First-principles data

| formula | symmetry | system | functional | remark | result | lab value |
|---|---|---|---|---|---|---|
| aluminium nitride | - | at 8 GPa | DFT (PBEsol) | - | lowest optical phonon at the zone centre (negative if imaginary) 235.4 cm⁻¹ | - |
| hexagonal trilithium phosphide | P6_3/mmc | +2% biaxial strain in the (11-20) plane, other dimensions held | DFT (PBEsol) | - | hole mass (harmonic mean over directions) 0.585 m_e; energy relative to the unstrained cell 3.243 meV/atom; mean in-plane stress, positive in tension 1.943 GPa | - |
| rock-salt tantalum monocarbide | - | - | PW91 | doubtful | density of states within about 0.4 eV of the Fermi level 0.312 states/eV per atom | - |
| B2 CoAl | Pm-3m | - | r2SCAN meta-GGA | - | volume 11.3 Å³/atom | - |
| trigonal MoTiC | P3m1 | - | PET-OMat-S (machine-learned potential) | without LO-TO splitting | top optical phonon 680 cm-1 | - |
| zinc-blende BeSe | F-43m | - | revTPSS | - | volume 17.2 Å³/atom | - |
| ZnSiN2 | R3m | - | DFT (PBE) | - | calculated band gap 0.75 eV | - |
| fcc calcium metal | Fm-3m | at 1 GPa | DFT (PBEsol) | - | density of states within about 0.2 eV of the Fermi level 1.204 states/eV per atom; mean Fermi velocity 3.280 10⁵ m/s; Drude plasma energy (mean over directions) 3.811 eV; resistivity times mean free path, ρλ (mean over directions) 11.84 10⁻¹⁶ Ω m² | - |
| cubic barium metal | Fm-3m | - | r2SCAN meta-GGA | - | density of states within about 0.4 eV of the Fermi level 1.677 states/eV per atom; Drude plasma energy (mean over directions) 1.982 eV; resistivity times mean free path, ρλ (mean over directions) 38.38 10⁻¹⁶ Ω m²; energy relative to the bcc structure 33.48 meV/atom | - |
| trigonal Na2Rb | P-3m1 | - | MACE-MPA-0 (machine-learned potential) | - | highest zone-centre vibration of the computed cell 83.92 cm⁻¹ | - |
| trigonal AlSrSiH | P3m1 | - | DFT (PBEsol) | - | volume 18.3 Å³/atom | - |
| B2 ruthenium monoaluminide | - | - | DFT (PBEsol) | - | Poisson's ratio (Hill average) 0.279; longitudinal speed of sound in a polycrystal 6.808 km/s; transverse speed of sound in a polycrystal 3.771 km/s; elastic Debye temperature 529.5 K | Poisson's ratio 0.28 (polycrystal, experimental column of Table 8) |